crystal & symmetry & system & method & remark & result & measured \\
\hline
C2 Ta1 Ti1 & R$\bar{3}$m & - & MACE-MPA-0 (machine-learned potential) & - & average volume per atom 10.7 A^3/atom & - \\
Cu1 Ta1 & Pm$\bar{3}$m & - & PET-OMat-S (machine-learned potential) & - & polycrystalline longitudinal sound velocity 4.033 km/s; transverse sound velocity v$_t$ of the polycrystalline aggregate 1.371 km/s; elastic Debye temperature θ$_D$ 187.7 K & - \\
ZrTa3C4 & R-3m & - & DFT-PBEsol & - & formation energy -0.77 eV per atom & - \\
Hf2SSe3 & P3m1 & -1% biaxial strain in the (0001) plane & MACE-MPA-0+D3(BJ) (machine-learned potential) & - & elastic strain energy 2.053 meV atom⁻¹; avg. in-plane stress (+ = tension) -1.442 GPa & - \\
Co2 W1 & I4/mmm & - & DFT-PBEsol & doubtful & near-E$_F$ spin polarization -19.29 % & - \\
ZnSiO3 & Ibam & - & PET-OMAD-S (machine-learned potential) & - & average volume per atom 13.9 A^3/atom & ZnSiO3 (C2/c): volume 11.05 Å³/atom (diffraction) \\
hexagonal yttrium oxysulfide & - & - & DFT-PBE & - & average volume per atom 16.6 A^3/atom & - \\
Ni1 Pd4 Si8 Ti3 & Pm & - & LAK & doubtful: it includes the strain energy of another functional's geometry & formation energy -0.32 eV per atom & - \\
In2Ga2S3Se & P3m1 & - & PBE+D3(BJ) & - & average electron effective mass 0.15 m0 & - \\
δ-WN & P-6m2 & -1.5% biaxial strain in the (0001) plane & DFT-r2SCAN & without LO-TO splitting & maximum zone-center phonon frequency (no LO-TO splitting) 487 cm-1 & - \\
Nb1 Se8 Ta1 & P422 & (001) biaxial strain, ε = +2.4% & DFT-PBE & - & unit cell dimension a 6.136 angstrom; lattice parameter c 6.448 angstrom; mass density 6.194 g cm⁻³; mean nearest-neighbor separation 2.645 angstrom; shortest Se–neighbor distance in the first coordination shell 2.632 angstrom; maximum first-shell Se–neighbour separation r$_{max}$ 2.703 angstrom & - \\
2H-ScCuO2 & P63/mmc & +2.4% biaxial strain in the (10-10) plane & DFT-PBEsol & without LO-TO splitting & maximum zone-center phonon frequency (no LO-TO splitting) 689 cm-1 & - \\
Pd5 Pt3 & Cmm2 & (001) biaxial strain, ε = -1% & EAM (force field) & - & elastic strain energy 3.003 meV atom⁻¹; avg. in-plane stress (+ = tension) -3.269 GPa & - \\
NiV2O6 & P-1 & -2% uniaxial strain along [001] & DFT-PBEsol & - & unit cell dimension a 4.768 angstrom; b-axis length 7.091 angstrom; lattice parameter c 8.513 angstrom; mass density 4.557 g cm⁻³; mean nearest-neighbor separation 1.726 angstrom; shortest V–neighbor distance in the first coordination shell 1.627 angstrom & NiV2O6 (P-1): a = 4.789, b = 7.162, c = 8.816 Å (powder, X-ray diffraction, on the paper's own axes) \\
Al2 Mn3 Ta3 & R3m & - & rSCAN & doubtful: it includes the strain energy of another functional's geometry & formation energy -0.09 eV per atom & - \\
chromium antimony trisulfide (CrSbS$_3$) & - & ultrathin sheet, in-plane ε$_{xx}$ = ε$_{yy}$ = -1.2% & DFT (LDA) & - & average DOS within approximately ±0.2 eV of the Fermi level 0.459 states/eV per atom; near-E$_F$ spin polarization 57.87 %; largest local magnetic moment (spin contribution) 2.389 μ_B & - \\
Hf3 O8 Sn1 & Fmm2 & - & DFT-PBE & doubtful: it includes the strain energy of another functional's geometry & formation energy -2.93 eV per atom & - \\
Fe1 Ni6 Pt1 & P4/mmm & under uniaxial strain of +2% in the [110] direction & EAM (force field) & - & average volume per atom 11.2 A^3/atom & - \\
Ge1 O4 Sn1 & Cmmm & - & SevenNet-0+D3(BJ) (machine-learned potential) & - & lowest zone-centre optic mode frequency (negative when imaginary) 119.9 cm-1 & - \\
C8 Si7 Sn1 & P3m1 & - & DFT-r2SCAN & - & unit cell dimension a 3.138 angstrom; lattice parameter c 20.65 angstrom; mass density 3.881 g cm⁻³; mean nearest-neighbor separation 1.896 angstrom & - \\
CrBr2 & C2/m & - & PBE+D3(BJ) & not the ground state & formation energy -0.84 eV per atom & formation enthalpy -302.1 kJ/mol (monoclinic, 298 K) \\
Ge1 S3 Se3 Sn2 & - & ultrathin sheet & HSEsol & doubtful & electron affinity (EA) 5.41 eV & - \\
boron arsenide (BAs) & P6$_3$/mmc & - & rev-vdW-DF2 & - & formation energy 0.42 eV per atom & - \\
cesium lead bromide (CsPbBr$_3$) & I4/mcm & - & DFT-PBEsol & - & computed energy band gap 1.50 eV & - \\
Al2 As5 B1 In2 & Cm & (001) biaxial strain, ε = -3% & HSE06@PBE & - & computed energy band gap 1.09 eV & - \\
Re1 S8 Sn2 W1 & P3m1 & - & r2SCAN+rVV10 & doubtful: it includes the strain energy of another functional's geometry & formation energy -0.39 eV per atom & - \\
cubic perovskite rubidium cadmium fluoride & - & shear strain of +2.25% between the [001] and [110] directions & DFT-PBEsol & - & static dielectric constant κ 17.9 & - \\
MgZnO2 & P3m1 & - & SevenNet-0 (machine-learned potential) & - & lowest zone-centre optic mode frequency (negative when imaginary) 81.62 cm-1 & - \\
niobium oxide arsenate (NbAsO$_5$) & Cc & - & SevenNet-l3i5 (machine-learned potential) & without LO-TO splitting & maximum zone-center phonon frequency (no LO-TO splitting) 904 cm-1 & - \\
Al5 N6 Y1 & P3m1 & (11$\bar{2}$0) biaxial strain, ε = +1.5% & DFT-PBE & - & hole effective mass (harmonic mean over directions) 0.997 m0; elastic strain energy 5.544 meV atom⁻¹; avg. in-plane stress (+ = tension) 5.093 GPa & - \\
Ni2 Pt1 Si4 Ti1 & Pm & at 15 GPa & DFT (LDA) & doubtful: the average over energy may be far from the value at the Fermi level itself, and can even change the other way & average DOS within approximately ±0.2 eV of the Fermi level 0.510 states/eV per atom & - \\
Ge3 Si3 Sn2 & Cm & - & DFT-r2SCAN & doubtful: it includes the strain energy of another functional's geometry & formation energy 0.08 eV per atom & - \\